DFT results

Crystal, Space group, Case, lab value, Functional, Remark, Volume [Å³ per atom]
Mg4CdZnS6, P2/m, -, -, r²SCAN+D4, -, 18
Ag3PS4, Pmn21, under uniaxial strain of -2.4% in the [010] direction, unstrained Ag3PS4 (Pmn21): volume 21.32 Å³/atom (diffraction), DFT-r2SCAN, -, 21
RuRh2In3, I4/mmm, +2.25% biaxial strain in the (001) plane, -, DFT-r2SCAN, -, 17
KNCO, R3m, -, -, DFT-r2SCAN, -, 20
Cs4CrGeBr12, R-3m, -, -, DFT-PBEsol, -, 33
Si4H11NO2Te, Pmn21, -, -, r²SCAN+D3(BJ), -, 14
WMoSe4, P-6m2, "P-6m2 site ordering, fraction of unlike pairs = 50%", -, HSE06+D3, -, 20
RbTe3, C2/m, -, -, DFT-PBEsol, -, 44
Mg5Zr4, I4/mmm, -, -, DFT-HSE06, -, 23
Ag3TlZrS4, P-43m, +0.5% equibiaxial strain in (001), -, DFT-r2SCAN, -, 28
HP1-SiS2, -, under uniaxial strain of -1.2% in the [001] direction, unstrained SiS2 (I-42d): volume 21.34 Å³/atom (diffraction), rev-vdW-DF2, -, 23
ScO2, C2/m, +2.4% equibiaxial strain in (001), -, HSE12, -, 11
In7PN4Sb2, R3m, -, -, SevenNet-l3i5 (machine-learned potential), -, 22
Fe2Ni9Pb, P4/mmm, -, -, MACE-MPA-0 (machine-learned potential), -, 12
Ni8AgAu, P2/m, -, -, EAM (force field), -, 12
CuV2O6, P-1, -, -, SevenNet-l3i5 (machine-learned potential), doubtful: the cell's symmetry or starting geometry may have kept it from a lower structure, 14